polar orthorhombic (Pca21) Hf0.5Zr0.5O2 with Y on 6.25% of the cation sites and compensating vacancies on 1.56% of the O sites, single-domain (001) epitaxial film at -1% in-plane biaxial strain, single Hf15Zr15Y2O63 SQS, 1 ∥ long axis, 3 ∥ polarization defined relative to the fluorite phase; DFT (LDA) (remark: not checked against measurements); elastic constant C44 86 GPa; elastic constant C55 89 GPa; elastic constant C66 128 GPa
fcc Ir Σ3 [1-10] ATGB with (7 7 -11)/(-5 -5 13) planes; PBEsol + Landauer transport (remark: the same calculation in r2SCAN missed its lab check); specific resistance 0.628 fΩ m²; mean electron reflection probability (incident from the (7 7 -11) grain) 54.8 %; mean electron reflection probability (incident from the (-5 -5 13) grain) 56.5 %; Landauer conductance per area 0.8870 ×10¹⁵ S/m²
the gas-phase dissociative electron attachment e⁻ + SiCl2 → SiCl + Cl⁻; CCSD(T)//ωB97X-D3(BJ) (remark: not checked against measurements); thermochemical threshold energy at 0 K 0.89 eV
3-layer stack of GaS in AbbA BaaB AbbA stacking, site letters run upward through the stack, cations lowercase and anions uppercase; rev-vdW-DF2 (remark: not checked against measurements); valence band maximum relative to the vacuum above -6.008 eV; conduction band minimum relative to the vacuum above -4.143 eV
gaseous W(CO)4(NH3)⁺, doublet, cation of: amminetetracarbonyltungsten; ωB97X-D3(BJ); Hirshfeld charge on the W atom 0.33 e; least positive Hirshfeld charge on one carbonyl ligand 0.06 e; most positive Hirshfeld charge on one carbonyl ligand 0.09 e; Hirshfeld charge on the ammine ligand 0.38 e; Hirshfeld spin population on the W atom 0.64; lowest Hirshfeld spin population on one carbonyl ligand 0.00
amorphous SiO2 of ordinary density, built by bond switching, one triplet O2 molecule, at one cell's bottleneck, in a ring of 7 Si and 7 O atoms, centred 2.44 Å from the nearest atom of the undisturbed glass, closest contact O to O 2.51 Å; r2SCAN+rVV10 (remark: the glass is a bond-switching model; the search can miss sites where the gas takes an electron or reacts); length of the hop over the barrier 6.5 Å; largest net move of an atom of the glass in the hop over the barrier 0.2 Å; barrier of that single hop from its shallower side (at coarser settings) 0.37 eV; barrier of that single hop from its deeper side (at coarser settings) 0.51 eV
a-HfO2 (6.7 OH/nm²), reaction O-H* + HfCl4 → O-HfCl3* + HCl at a full inhibitor layer of trimethoxy(propyl)silane (bound by Si(nPr)(OMe)3 + H* → SiC5H13O2* + CH4O; 2.5 per nm²), less one molecule per cell,, 1.19 nm² supercell, gas pressure 10 Pa; transition-state theory on r2SCAN+rVV10 (remark: not checked against measurements; one patch of a glass that a learned potential made; with estimated vibrations); Arrhenius activation energy of the reaction from the adsorbed state (250 °C) 0.67 eV; log10 of the prefactor of the reaction from the adsorbed state in s⁻¹ (250 °C) 13.1; log10 of the rate constant of the reaction from the adsorbed state in s⁻¹ (250 °C) 6.6; log10 of the reverse rate constant in s⁻¹ (250 °C) 8.1; Arrhenius activation energy of desorption of the gaseous product (250 °C) 0.34 eV; log10 of the prefactor of desorption of the gaseous product in s⁻¹ (250 °C) 14.2
cubic AlP, Cl_P; DFT-HSE06 (remark: may be too deep; a less sure level); transition level above valence band (+2/+1) 1.79 eV; transition level below conduction band (+2/+1) 0.49 eV; transition level above valence band (+1/0) 2.14 eV; transition level below conduction band (+1/0) 0.14 eV
a single Mo adatom on monolayer WSe2, unreacted with the surface; rev-vdW-DF2 (remark: the same calculation in r2SCAN+rVV10 missed its lab check); binding energy against the free atom (positive if bound) 0.85 eV
Pt5Ga3 (space group Cmmm, orthorhombic), cell edges c, a, b in order of increasing length; DFT-r2SCAN (remark: the lattice has imaginary phonons at 295 K in one or more functionals); lattice constant a 7.492 Å; lattice constant b 8.020 Å; lattice constant c 3.960 Å; vs experiment: a = 7.44, b = 8.031, c = 3.948 Å (diffraction, on the paper's own axes)
CsCl-type YAl; DFT-PBEsol; lattice constant a 3.564 Å; vs experiment: a = 3.754 Å (CsCl type, 298 K)
one Pt atom on free-standing monolayer GaSe with one Se vacancy in the upper face, where it lands from above, in a periodic sheet of 63 atoms; HSE06+rVV10 on r2SCAN+rVV10 geometries; highest filled level relative to the vacuum (on the atom's side) -6.31 eV; lowest empty level relative to the vacuum (on the atom's side) -3.42 eV
clean TiN(100) surface, ordered monolayer of the phosphonic acid C11H25O3P (R-PO(OH)2 → RPO3H* + ½ H2, R = undecyl), coverage 4.48 molecules nm⁻², 2 per surface cell; optB88-vdW on rev-vdW-DF2 geometries (remark: not checked against measurements); reaction energy per molecule (from the uncoated surface and the gas, negative if favourable) -4.51 eV
β-Si3N4(0001) with 6.0 NH2 and 6.0 NH per nm², etch step (*N)2Si(OH)2 + H2O(g) → (*N)Si(OH)3 + *NH (H2O breaking the Si-N back bond; once the site has reacted with 1 H2O; the site also has a dative bond to *NH2), 1.50 nm² cell; HSE06-D3(BJ)//r2SCAN+rVV10 (remark: not checked against measurements; other bonds change too); reaction energy (from the separated reactants to the product) -1.20 eV; reaction energy (from the separated reactants to the product, at the best site found) -1.47 eV
a-InGaZnO (In:Ga:Zn = 2:3:1), O atom (bonded to 3 Ga; 2.77 Å from the defect) at an O vacancy holding one H (charge +1; as H on metal; the missing O was bonded to 1 In and 2 Ga; nearest metals Ga at 1.7 Å, In at 2.0 Å, Ga at 2.8 Å, Ga at 2.9 Å and Ga at 3.3 Å); DFT-r2SCAN (remark: not checked against measurements; a learned potential made the glass; without the cell's charged background, about 0.2 eV higher per unit of positive charge; with the core hole its sign may differ); initial-state O 1s binding-energy shift (relative to its element's mean in the defect-free film) 0.72 eV; initial-state O 1s binding-energy shift (relative to the same atom without the defect) -0.14 eV
B-Ta2O5, Ru_i; DD-RSH-CAM (remark: a lower state may be missing; a further charge may be stable; this method missed its lab check); lowest stable charge 0.00 e
solid Pr(C5HMe4)3 (C5HMe4 has SMILES Cc1c(C)c(C)[cH-]c1C), molecular solid crystallizing in R-3, primitive cell containing 2 formula units; PBE0-D4//rev-vdW-DF2 (remark: the same calculation in rev-vdW-DF2 missed its lab check on differences between like compounds; melting and decomposition are ignored; this method overstates metal-organics' vapor pressures, on average over tenfold); log10 of the vapor pressure in Pa (25 °C) -3.7; log10 of the vapor pressure in Pa (200 °C) 4.0; log10 of the vapor pressure in Pa (250 °C) 5.3; log10 of the vapor pressure in Pa (300 °C) 6.3; sublimation temperature at a vapor pressure of 1 Torr 412 K
CH3CH2C(C)O + O → CH3CHC(C)O + OH reaction with all species adsorbed on Ru(10-15); rev-vdW-DF2 (remark: not checked against measurements); reaction energy (each species adsorbed separately) 0.03 eV
Al(C2H5)2(acac) adsorbed on Al/Sc-terminated Al3Sc(111), acac: acetylacetonate; optB88-vdW//rev-vdW-DF2 (remark: the same calculation in rev-vdW-DF2 missed its lab check on binding energies); harmonic free energy of adsorption at 10 Pa (200 °C) -0.01 eV; harmonic free energy of adsorption at 10 Pa (300 °C) 0.32 eV; harmonic free energy of adsorption at 10 Pa (400 °C) 0.65 eV
Si-N bond breaking in silicon nitride (modeled by the cluster Si(NH2)2(OH)-NHSiH3) by an aqueous etchant of HF plus H3PO4, explicit solvation by 3 extra waters, 1 molar etchant in preassociated form, associative channel, distinct from the lowest channel identified; r2SCAN-D4/SMD//B3LYP-D4 (remark: this method missed its lab check; ωB97M-V's Si-N barriers are far below those from measured etch rates); Gibbs energy barrier at 25 °C (largest rise from the reactants or any minimum reached first) 64.8 kJ/mol
wurtzite-structure Al0.75Sc0.25N with 8.33% of its cation sites occupied by La, (0001) film, biaxial strain ε = +1%, one Al32Sc12La4N48 quasirandom cell, no domain walls; r2SCAN+rVV10 (remark: this method missed its lab check); piezoelectric constant d33,f of a clamped film (along its normal) 11.36 pm/V
Al (space group Fm-3m, cubic), substitutional-interstitial W-N pair (W on the Al site), 108-atom host supercell; PBEsol on rescaled r2SCAN geometries (remark: not checked against measurements; takes r2SCAN's k-mesh correction, which is too large for this functional; the interaction reaches far, so further shells and periodic images may matter; may not be converged with the k-mesh); binding energy (of the most stable configuration found, positive if they attract) 0.152 eV
a-InGaZnO (In:Ga:Zn = 1:2:1), Ga atom (bonded to 4 O; 3.59 Å from the defect) at interstitial H (charge -1; as H on metal; nearest metals Ga at 1.5 Å, Ga at 2.7 Å, In at 2.8 Å, Ga at 3.0 Å and Ga at 3.0 Å); HSE06 on r2SCAN geometries (remark: such values missed their lab check; a learned potential made the glass; usually not the lowest form at this charge; includes a lasting rearrangement of the glass); quadrupole coupling C_Q of ⁷¹Ga 19.8 MHz
Ge(001)-(2×1):H, reaction C (second layer) + Ge (top layer) → C (top layer) + Ge (second layer) (direct exchange between the top two layers; the two bonded atoms swap places directly, with no adatom or vacancy to help), 2.56 nm² surface cell; transition-state theory on HSE06-D3(BJ)//r2SCAN+rVV10 (remark: not checked against measurements; a structure isn't fully relaxed; the path was followed in a higher electronic state); log10 of the rate constant of crossing the barrier in s⁻¹ (300 °C) -10.2; log10 of the rate constant of crossing the barrier in s⁻¹ (400 °C) -6.6; log10 of the rate constant of crossing the barrier in s⁻¹ (500 °C) -3.9